We ran r²SCAN on orthorhombic IrSiTi (space group Pnma, #62) and found that its ΘD (elastic) is 450.9 K.
When Hf3TaCN3 (space group Immm) is calculated with rev-vdW-DF2, the DOS within ~0.2 eV of EF is 0.283 states/eV per atom.
We ran PET-OMat-S (machine-learned potential) on trigonal S7Sn3TeZr (space group P3m1, #156) (remark: doubtful: it includes the strain energy of another functional's geometry) and found that its formation energy per atom is -0.58 eV atom⁻¹.
We ran TASK on orthorhombic BeSeTe4Zn4 (space group Imm2, #44) and found that its harmonic mean of the directional hole effective masses is 0.304 m₀.
We ran HSE06 on rhombohedral FeHf2Mn3 (space group R-3m, #166) (remark: doubtful) and found that its lowest ω_opt(Γ) (< 0 if imaginary) is 98.75 cm^-1.
We ran PBEsol on triclinic AlAs4GaIn4Sb2 (space group P1, #1) (remark: doubtful: it relaxed to a cell whose proportions differ from the given one's by over 8%) and found that its speed of sound (longitudinal, polycrystalline) is 4.099 km s⁻¹, its transverse elastic wave velocity in the polycrystal is 2.248 km s⁻¹ and its ΘD (elastic) is 245.2 K.
When monoclinic Al8CaCdO14 (space group C2, #5) (-0.75% axial strain in the [010] direction) is calculated with HISS, the computed minimum vertical band gap is 6.238 eV.
When monoclinic NbSi6TaTi (space group P2, #3) is calculated with HSE06, the formation energy per atom is -0.59 eV atom⁻¹.
We ran BEEF-vdW on Ga2PSb (space group R3m) (+2.4% uniaxial strain along [0001]) and found that its DOS within ~0.2 eV of EF is 0.064 states/eV per atom, its strain energy Es is 4.750 meV atom⁻¹ and its stress along the uniaxial loading direction (positive for tension) is 2.529 GPa.
We ran PBEsol on tetragonal CuNiTe (space group P4/nmm, #129) and found that its lowest ω_opt(Γ) (< 0 if imaginary) is 65.85 cm^-1, its phonon-limited in-plane resistivity ρab at room temperature is 24.44 μΩ cm, its e-ph resistivity at room temperature (I ∥ c) is 24.45 μΩ cm, its electron-phonon mass enhancement parameter λ is 0.392 and its electronic mean free path at room temperature is 5.169 nm.
When ZrMoGe2Sb2 (space group P4mm) is calculated with PET-MAD-S 1.6 (machine-learned potential), the formation energy per atom is -0.33 eV atom⁻¹.
We ran mBEEF on tetragonal HfNScZr2 (space group P4/mmm, #123) and found that its V/N is 18.5 Å^3/atom.
We ran rev-vdW-DF2 on hexagonal AsSc2Se (space group P63/mmc, #194) and found that its DOS within ~0.2 eV of EF is 0.509 states/eV per atom.
Experimentally, unstrained CuS (P63/mmc) has a volume of 16.97 Å³/atom (diffraction). When CuS (space group P63mc) (-2.4% biaxial strain in the (0001) plane) is calculated with PET-OMat-S (machine-learned potential), the V/N is 17.3 Å^3/atom.
We ran SevenNet-l3i5 (machine-learned potential) on YAuSi (space group P-6m2) and found that its elastic modulus C44 is 37.95 GPa, its Poisson's ratio (Hill) is 0.331, its speed of sound (longitudinal, polycrystalline) is 3.963 km s⁻¹, its transverse elastic wave velocity in the polycrystal is 1.993 km s⁻¹ and its ΘD (elastic) is 242.5 K.
When Ta2WMoN4 (space group Pmm2) is calculated with r2SCAN+rVV10, the DOS within ~0.2 eV of EF is 0.384 states/eV per atom.
We ran PET-MAD-S 1.6 (machine-learned potential) on SrSn2S3 (space group P-3m1) and found that its V/N is 25.8 Å^3/atom.
We ran LDA on tetragonal InPt2Ti (space group P4/mmm, #123) (remark: doubtful: it relaxed to a cell whose proportions differ from the given one's by over 8%) and found that its DOS within ~0.2 eV of EF is 0.522 states/eV per atom and its mean magnitude of the group velocity on the Fermi surface is 3.804 10⁵ m/s.
When tetragonal BaCd2Ge2 (space group I4/mmm, #139) is calculated with MACE-MPA-0 (machine-learned potential), the formation energy per atom is -0.37 eV atom⁻¹.
We ran PBEsol on tetragonal Cr4Ga (space group I4/m, #87) and found that its formation energy per atom is -0.02 eV atom⁻¹.
When monoclinic Al2Cu2SSeTe2 (space group C2, #5) is calculated with vdW-DF2, the CBM effective mass is 0.11 m₀.
When cubic AsLi2Tl (space group Fm-3m, #225) is calculated with MACE-MPA-0 (machine-learned potential), the speed of sound (longitudinal, polycrystalline) is 3.055 km s⁻¹, the transverse elastic wave velocity in the polycrystal is 1.478 km s⁻¹ and the ΘD (elastic) is 184.6 K.
We ran PBEsol on orthorhombic Be2Se4TeZn3 (space group Imm2, #44) (remark: without LO-TO splitting) and found that its maximum zone-center phonon frequency (no LO-TO splitting) is 527 cm^-1.
We ran optB88-vdW on YScCuAg (space group F-43m) and found that its V/N is 20.7 Å^3/atom.